## ZrTiSi₂ [Pm, No. 6]
DFT (PBEsol) results
volume: 16.0 Å3/atom

## Lu₂TaNbO₈ [P2, No. 3], -1.5% [100] uniaxial strain
DFT (PBE) results
volume: 12.2 Å3/atom

## SiS₂ [P3₂21, No. 154]
DFT (LDA) results
volume: 20.2 Å3/atom
experiment: SiS2 (I-42d): volume 21.34 Å³/atom (diffraction)

## CO₂ [Ima2, No. 46], biaxial ε∥ = +2%, (010) plane
PBE+D3(BJ) results
volume: 9.3 Å3/atom
experiment: unstrained CO2 (Pa-3): volume 14.82 Å³/atom (150 K, diffraction)

## Ti₃Ni₃Ga₂B [Amm2, No. 38]
DFT (PBEsol) results
volume: 12.6 Å3/atom

## InScMn₂O₆ [P3̄m1, No. 164], biaxial ε∥ = -2.4%, (0001) plane
DFT (PBEsol) results
volume: 10.9 Å3/atom

## CdMg3O4 [P-4m2]
LAK results
volume: 13.1 Å3/atom

## HgGeSe2 [Pmn21]
DFT (PBEsol) results
volume: 23.5 Å3/atom

## CuZn₂O₃ [P3m1, No. 156]
DFT (PBEsol) results
volume: 11.6 Å3/atom

## Te-I, -0.75% [112̄0] uniaxial strain
r2SCAN+D3(BJ) results
volume: 34.0 Å3/atom
experiment: unstrained Te (P3221): volume 33.77 Å³/atom (diffraction)

## BeZnSeTe [P3m1, No. 156], biaxial ε∥ = -1.5%, (0001) plane
PET-OMat-S (machine-learned potential) results
volume: 22.6 Å3/atom

## L-SbOF [Pnma, No. 62]
PET-OMat-S+D3(BJ) (machine-learned potential) results
volume: 16.5 Å3/atom
experiment: volume 16.62 Å³/atom (diffraction)